Calculated properties

With PBEsol, we obtain for tin (Sn) (Fm-3m) a DOS within ~0.2 eV of EF of 0.527 states/eV per atom and an average vF of 15.14 10⁵ m/s.
Calculations on CoAgSi₂ (Pmn2₁) with r2SCAN yield a DOS within ~0.2 eV of EF of 0.368 states/eV per atom.
With PBE, we obtain for Sr₂ScNbO₆ (P4/mmm) a cell volume per atom of 13.6 Å3/atom.
Calculations on TaMoS₂Te₂ (P3m1) with r2SCAN yield a theoretical VBM–CBM gap of 0.00 eV.
Calculations on YInAlGaO₆ (R3) (-0.5% biaxial strain in the (0001) plane) with r2SCAN yield a lattice parameter a of 5.247 Å, a length of lattice vector c of 13.33 Å, a theoretical density of 6.211 g cm⁻³, an average distance from each atom to its closest neighbor of 1.960 Å, a minimum distance from In to its nearest neighbors of 2.129 Å and a longest In bond length in the first coordination shell of 2.279 Å.
With PBEsol, we obtain for MoWO5 (I4mm) (remark: doubtful: it includes the strain energy of another functional's geometry) an E_form of -1.88 eV per atom.
Calculations on ZrTi3O8 (Cm) (+1.5% biaxial strain in the (010) plane) with PBEsol yield a lattice parameter a of 10.72 Å, a unit-cell edge length b of 3.791 Å, a length of lattice vector c of 7.764 Å, a theoretical density of 4.086 g cm⁻³, an average distance from each atom to its closest neighbor of 1.929 Å and a minimum distance from Ti to its nearest neighbors of 1.879 Å.
With r2SCAN, we obtain for TiMo₇ (C2/m) (-2% uniaxial strain along [001]) (remark: doubtful) a total energy per atom referenced to zero strain of 4.998 meV per atom.
With PBE, we obtain for YScSi₂O₇ (C2) (-0.75% biaxial strain in the (001) plane) a theoretical VBM–CBM gap of 4.64 eV.
Calculations on TaRuCo2 (P4/mmm) with r²SCAN+rVV10 yield a frequency of the lowest Γ-point optical mode (negative values denote imaginary frequencies) of 146.6 cm-1.
Calculations on In₂GaAlAs₂P₂ (Pmm2) (+3% shear strain between [100] and [010]) with PBE+D3(BJ) yield a harmonic average of the effective mass of holes over crystal directions of 0.170 m0.
With PET-OMat-S (machine-learned potential), we obtain for RuPtPdNi (Pmmm) a Hill-averaged shear modulus GH of 88.62 GPa, an aggregate Young's modulus Y (VRH) of 234.2 GPa, a Poisson's ratio νH in the Hill approximation of 0.322, a vL (polycrystal) of 4.951 km s⁻¹, a shear sound speed (polycrystalline) of 2.538 km s⁻¹ and a Debye temperature from elastic constants of 351.9 K.
With PBEsol, we obtain for Mn₅Si₃ (P6₃/mcm) a cell volume per atom of 10.9 Å3/atom. Experimentally, it has a volume of 12.38 Å³/atom (diffraction).
Calculations on rock-salt lanthanum antimonide with PBEsol yield a cell volume per atom of 33.5 Å3/atom. In the lab, it shows a volume of 34.17 Å³/atom (diffraction).
With PBEsol, we obtain for silica (SiO₂) (P2₁3) (-1.2% uniaxial strain along [110]) a total energy per atom referenced to zero strain of 0.675 meV per atom and a uniaxial stress (tension positive) of -0.692 GPa.
With HSE03, we obtain for Al4HfTiO10 (Amm2) a theoretical VBM–CBM gap of 4.51 eV.